DFT-PBE run on HfZrSn2Se8 (space group C2), -3% biaxial strain in the (010) plane (remark: doubtful) finished: hole effective mass (harmonic mean over directions) = 0.659 m_0
DFT (LDA) run on rhombohedral Au4InBi (space group No. 146) finished: lowest zone-center optical phonon frequency (negative if imaginary) = -27.31 1/cm
SevenNet-0 (machine-learned potential) run on tetragonal InBP2 (space group No. 115), +3% (001) biaxial strain finished: atomic volume = 18.0 Å³ per atom
r2SCAN+SOC run on rhombohedral Zr3Mo3Bi2 (space group No. 155), -3% (0001) biaxial strain (remark: doubtful) finished: density of states N(E) averaged over approximately EF ± 0.2 eV = 0.495 states/eV per atom
DFT-PBE run on CaMnO3 (space group Pnma) (remark: not the ground state) finished: maximum spin magnetic moment on a single atom = 2.686 μ_B [experiment: ordered moment 2.6 μB (for Mn)]
DFT-PBEsol run on V2ZrSi2 (space group I4/mmm), on the lattice of Co2ZrSi2 finished: mean NN distance = 2.322 Å, average V-site bond length (4 nearest neighbors) = 2.288 Å
MACE-MPA-0 (machine-learned potential) run on trigonal YCu2GaO4 (space group No. 164), same cell size and shape as ScCu2GaO4 finished: bulk modulus B0 = 176 GPa
DFT-PBE run on LiAuS (space group Fddd) finished: unit-cell edge length a = 9.011 Å, b = 9.142 Å, lattice parameter c = 11.31 Å, calculated density = 6.730 g/cc, mean NN distance = 2.408 Å, distance from gold to the closest atom in its first coordination shell = 2.333 Å [experiment: a = 8.925, b = 8.969, c = 11.206 Å (153 K, diffraction, on the paper's own axes)]
MACE-MPA-0 (machine-learned potential) run on orthorhombic PtCoNi2B2 (space group No. 42) finished: atomic volume = 9.7 Å³ per atom
PET-OMAD-S (machine-learned potential) run on tetragonal NbAs (space group No. 109) finished: bulk modulus B0 = 155 GPa [experiment: bulk modulus 180 GPa (tetragonal, high-pressure XRD)]
DFT-PBEsol run on HgZn3S2Se2 (space group Amm2), -1% biaxial strain in the (010) plane finished: longest Se bond length in the first coordination shell = 2.580 Å, strain perpendicular to the (010) plane = 0.876 %
DFT-PBEsol run on FeCoPtNi (space group Pmmm), +2.4% biaxial strain in the (010) plane, other dimensions held finished: magnetic moment = 1.41 μB/atom [experiment: unstrained FeCoPtNi (alloy, Fm-3m): saturation moment per atom 1.452 μB (50 K, isothermal magnetization)]
LAK run on rutile SnO2 (space group P42/mnm), -1.2% biaxial strain in the (110) plane finished: atomic volume = 12.0 Å³ per atom [experiment: unstrained SnO2 (P42/mnm): volume 11.97 Å³/atom (diffraction)]
DFT-PBEsol run on MoVTe2Se2 (space group P3m1), +1.5% biaxial strain in the (0001) plane finished: magnetic moment = 0.13 μB/atom
HSE06@PBE run on In6TeS2Se3, sheet finished: calculated minimum direct band gap = 2.209 eV
DFT (LDA) run on tetragonal PbTiO3 finished: atomic volume = 12.1 Å³ per atom [experiment: volume 12.63 Å³/atom (diffraction)]